Formula; Symmetry; lab value; Functional; Remark; Volume [Å³/atom]
Rb2LiCoCl6; P-3m1; -; r2SCAN meta-GGA; -; 24.7
IrRhAl2; Fm-3m; -; r²SCAN+SOC; -; 13.3
Co4IrAl5; C2/m; -; r2SCAN meta-GGA; -; 11.8
Hf2Zr4GaSb2; Amm2; -; DFT (PBEsol); -; 21.1
InAu2Sb; R-3m; -; DFT (PBEsol); -; 22.3
La3AlGa4SnO14; P3; -; DFT (PBEsol); -; 13.1
SnGeC8; Cm; -; DFT (PBEsol); -; 8.4
SiTe (silicon monotelluride); C2; -; rVV10; -; 31.2
TiPt2Ga; P63/mmc; -; PET-OMat-S (machine-learned potential); -; 16.4
RaSr2NiO5; Immm; -; DFT (PBEsol); -; 14.4
BaSrMgAs2; Cmc21; -; PET-MAD-S 1.6 (machine-learned potential); -; 30.6
Sc2PdPt3Zn3; Cm; -; PET-OMat-S (machine-learned potential); -; 16.0
Ba2IrNiZn6; R-3m; -; MACE-MPA-0 (machine-learned potential); -; 22.4
YInSe3; P21/m; -; HSE06 hybrid DFT; -; 31.3
Ti3PdPt2Ge2Si; Amm2; -; r2SCAN meta-GGA; -; 15.3
Hf2CN; P4/nmm; -; r2SCAN meta-GGA; -; 12.1
GaTe (gallium(II) telluride); R-3m; GaTe (C2/m): volume 29.94 Å³/atom (diffraction); r²SCAN+D3(BJ); -; 30.4
ZnCd2HgTe4; P-42m; -; DFT (PBEsol); -; 32.4
Sr2WO5; C2; -; MACE-MPA-0 (machine-learned potential); -; 17.8
TiPdGe; P-62m; volume 15.52 Å³/atom (293 K, diffraction); mBEEF; -; 15.3
YScN2; C2/m; -; PET-MAD-S 1.6 (machine-learned potential); -; 13.1
SnGe2SeTe2; Cm; -; CHGNet 0.3.0 (machine-learned potential); doubtful: it relaxed to a cell whose proportions differ from the given one's by over 8%; 28.4
Mg4IrCu2; R-3m; -; r2SCAN meta-GGA; -; 16.8
MgHf5Ir6; Immm; -; DFT (PBEsol); -; 16.7
Pb5STe2Se2; Imm2; -; BLYP; -; 35.2
Ba2CaB2Se3S3; P1; -; DFT (PBEsol); -; 24.9
B1 lead sulphide; -; volume 25.86 Å³/atom (120 K, diffraction); HSE06 hybrid DFT; -; 26.6
Y3Cu4Si2; C2/m; -; DFT-LDA; -; 17.4
TiO (titanium(II) oxide); Fm-3m; volume 9.89 Å³/atom (diffraction); DFT (PBEsol); -; 9.5
L12 zirconium trialuminide; Pm-3m; ZrAl3 (I4/mmm): volume 17.28 Å³/atom (diffraction); DFT (PBEsol); -; 16.8
Ta3NbO6; P-1; -; HSE06 hybrid DFT; -; 13.6
GaAl3N2P2; P3m1; -; r²SCAN+rVV10; -; 15.2